PBEsol predicts that trigonal Tl2LiMnH6 (P-3m1) has a V/N of 12 Å³ per atom.
HSE06 predicts that monoclinic Au2HgSnSSe3 (Cm) (remark: doubtful: the gap is so narrow that the bands may be inverted) has a m_h* (harmonic average over directions) of 0.119 m₀.
SOGGA gives rhombohedral KOsF6 (potassium hexafluoroosmate(V)) (R-3) a largest local magnetic moment (spin contribution) of 2.159 μ_B and a median of the energy distribution of optical transitions of 9.061 eV.
r²SCAN gives tetragonal CuAl3As2Te2 (P-4m2) a V/N of 25 Å³ per atom.
HISS predicts that orthorhombic Pd5Ag2Cu2Sn3 (Imm2) (uniaxial strain ε = -2.4% along [001]) has a mean density of states in a window of roughly ±0.4 eV centred on E_F of 0.276 states/eV per atom.
r²SCAN predicts that tetragonal UCuP2 (P4/nmm) has a bulk modulus B of 113 GPa.
HSE06 gives 2H delafossite silver aluminate (biaxial ε_∥ = +1.2%, (11-20) plane) a calculated minimum direct energy gap of 3.934 eV, a median of the energy distribution of optical transitions of 6.752 eV, a total energy per atom referenced to zero strain of 3.881 meV/atom and an average in-plane stress (tensile positive) of 4.915 GPa.
As measured, NaHS (trigonal, R-3m) has a formation enthalpy of -236 kJ/mol (298 K). BEEF-vdW predicts that monoclinic NaHS (sodium hydrosulfide) (P2_1/m) has a formation energy from the elements of -0.7 eV atom⁻¹.
revTPSS gives LaCN2Cl (P21/m) (-1.2% biaxial strain in the (001) plane) a m_e* of 1.97 m₀.
LDA predicts that a sheet of AgAs2BiSe6 has a m_h* (harmonic average over directions) of 0.203 m₀.
PBEsol gives Y3AgPd2Si2Ge (Amm2) a mean density of states in a window of roughly ±0.2 eV centred on E_F of 0.581 states/eV per atom.
When AgSbS16F6 (C2/c) at ambient pressure is measured, the volume is 21.92 Å³/atom (diffraction). rVV10 predicts that monoclinic AgSbS16F6 (C2/c) (at 2 GPa) has a V/N of 20 Å³ per atom.